Simulation summary

At the GGA-PBEsol level, AlAsGa2InSb3 (Amm2) shows a longitudinal sound velocity vl (polycrystalline) of 4.134 km/s, a S-wave velocity of the polycrystalline material of 2.306 km/s and a Debye temperature from elastic constants of 249.9 K.
According to HLE16, As2Ga3In2N3 (R3m) has a computed band gap of 0.00 eV.
According to vdW-DF-C09, Al2B3N5 (I-4m2) has a computed band gap of 2.48 eV.
At the evGW@r2SCAN level, AuCl4K5 (C2/m) shows a computed band gap of 6.49 eV.
According to r2SCAN meta-GGA, Fe3Ge2Sn (P6/mmm) has a ΔHf of 0.05 eV atom⁻¹.
According to HSE06 hybrid DFT, Ti2NbAu (Fm-3m) has a softest optical mode frequency at q = 0 (negative if unstable) of 161.3 1/cm.
At the OFR2 level, Au6GaHf3Zn2 (Immm) shows a mean density of states in a window of roughly ±0.4 eV centred on EF of 0.330 states/eV per atom.
At the GGA-PBEsol level, AlGa2InO6 (R-3) (under biaxial strain of +0.75% in the (0001) plane) shows an E_strain of 1.745 meV/atom and an average in-plane stress (tensile positive) of 3.498 GPa.
When KAuSe (Cmcm) is measured, the volume is 29.27 Å³/atom (diffraction). According to GGA-PBEsol, KAuSe (Cmcm) has a mean atomic volume of 28.9 A^3/atom.
At the AM05 level, CdPb2Se4Sn (R3m) shows a ΔHf of -0.53 eV atom⁻¹.
According to SevenNet-l3i5 (machine-learned potential), As4BeMgPb2 (I-4) has a mean atomic volume of 27.0 A^3/atom.
At the GGA-PBEsol level, Ti2V2C3N (Cmmm) (remark: without LO-TO splitting) shows a highest phonon wavenumber at q = 0 (without LO–TO splitting) of 758 1/cm.